At the r2SCAN level, Al2La3Sn2 in Immm, No. 71 shows a maximum sphere-projected spin moment of 0.20 Bohr magnetons.
At the r2SCAN+U level, Ga2MnO4 in Imma, No. 74 shows a maximum sphere-projected spin moment of 4.17 Bohr magnetons and a min E(other magnetic orders) − min E(altermagnetic orders) of -5.5 meV per magnetic atom. Measurements on Ga2MnO4 (spinel, Fd-3m) find an ordered moment of 3.6 μB (for Mn, Mn2+ on tetrahedral A sites, neutron diffraction).
At the r2SCAN+rVV10 level, BaLaMn2Se5 in P4/mmm, No. 123 shows a maximum sphere-projected spin moment of 3.95 Bohr magnetons.
According to r2SCAN, CuCrS2 in P3m1 has a maximum sphere-projected spin moment of 2.80 Bohr magnetons. Experimentally, CuCrS2 (R3m) has an ordered moment of 2.37 μB (for Cr, by neutron diffraction).
According to r2SCAN, CaCoLaMg2 in P4/mmm, No. 123 has a maximum sphere-projected spin moment of 0.81 Bohr magnetons.
At the r2SCAN level, VMn2Zn in P4/mmm shows a maximum sphere-projected spin moment of 3.58 Bohr magnetons.
According to r2SCAN+rVV10, C9H8MnO8 in P-1, No. 2 has a maximum sphere-projected spin moment of 4.14 Bohr magnetons.
At the r2SCAN+U level, MoO4Sc in Pbcn, No. 60 shows a maximum sphere-projected spin moment of 0.55 Bohr magnetons and a min E(other magnetic orders) − min E(altermagnetic orders) of -25 meV per magnetic atom.
According to r2SCAN+U, BeMnSi2O6 in C2/c has a maximum sphere-projected spin moment of 4.20 Bohr magnetons.
According to r2SCAN, CrRh2Ir in P4/mmm has a maximum sphere-projected spin moment of 2.70 Bohr magnetons.
At the r2SCAN+U+rVV10 level, Cl6PbV2 in P-31m, No. 162 shows a maximum sphere-projected spin moment of 2.47 Bohr magnetons.
At the r2SCAN level, HfCrZn11 in C2/m shows a maximum sphere-projected spin moment of 3.22 Bohr magnetons.
According to r2SCAN, Ca2IrO6Sn in P2_1/c, No. 14 has a maximum sphere-projected spin moment of 0.45 Bohr magnetons and a min E(other magnetic orders) − min E(altermagnetic orders) of -7.4 meV per magnetic atom.
According to r2SCAN+U, Ba2FeO6Sb in Fm-3m, No. 225 has a maximum sphere-projected spin moment of 4.02 Bohr magnetons.
At the r2SCAN level, FO4PaV in C2/m, No. 12 shows a maximum sphere-projected spin moment of 0.63 Bohr magnetons.
According to r2SCAN+U, LiMn(SO4)F in P-1 has a maximum sphere-projected spin moment of 4.21 Bohr magnetons.